Compound & Space group & System & Theory & Remark & Result & experiment \\
\hline
VCu2MgTe4 & I-42m, No. 121 & - & PBEsol & - & lowest optical phonon frequency at Γ (imaginary shown as negative) 43.02 1/cm & - \\
SnZn2S2Se & P3m1, No. 156 & - & PBEsol & doubtful: the cell is unstable against strain in DFT & elastic stiffness constant C11 74.02 GPa; elastic stiffness constant C12 54.57 GPa; elastic stiffness constant C13 2.47 GPa; elastic stiffness constant C33 18.32 GPa; elastic stiffness constant C44 -0.72 GPa & - \\
PS & C2/c, No. 15 & P = 1 GPa & HSE06+D3 & - & computed smallest direct gap 2.926 eV & - \\
PdSe2 & P21/c, No. 14 & -2% (001) biaxial strain & HSE06 & - & computed band gap 0.82 eV & unstrained PdSe2 (layered pentagonal, Pbca): band gap 0.5 eV (optical transmission and reflection) \\
Al2GaN3 & P4/nmm, No. 129 & -2.4% (110) biaxial strain & PBEsol & - & lowest optical phonon frequency at Γ (imaginary shown as negative) 136.0 1/cm; lattice thermal conductivity (κ_xx + κ_yy + κ_zz)/3 at 300 K 23.95 W/m·K; phonon thermal conductivity perpendicular to the c-axis at 300 K 27.29 W/m·K; c-axis lattice thermal conductivity at 300 K 17.26 W/m·K; isotopically pure lattice thermal conductivity κ_pure at 300 K, averaged over x, y and z 24.08 W/m·K & - \\
Ga4NP2As & Cm, No. 8 & - & BEEF-vdW & - & lowest optical phonon frequency at Γ (imaginary shown as negative) 73.07 1/cm & - \\
SnZn2SiAs4 & I-42m, No. 121 & -1.6% (001) biaxial strain & HSE06 & - & relative change in the (001) interplanar spacing 1.476 % & - \\
RhCoMnHf & F-43m, No. 216 & - & r2SCAN & - & net spin moment 1.27 Bohr magnetons per atom & - \\
CuAg2Sr & R3m, No. 160 & - & HSE06 & - & DOS near E_F (about ±0.2 eV) 0.320 states/eV per atom; mean Fermi speed 8.872 10⁵ m/s & - \\
Sc2SSe2 & Immm, No. 71 & -1.5% (001) biaxial strain & r2SCAN0 & - & computed smallest direct gap 2.694 eV & - \\
Al2GaInN4 & C2/m, No. 12 & P = 7.5 GPa & BEEF-vdW & - & volume 9.6 Å3/atom & - \\
Au4K4Se2TeS & Imm2, No. 44 & - & LDA & doubtful: it relaxed to a cell whose proportions differ from the given one's by over 8% & volume 26.8 Å3/atom & - \\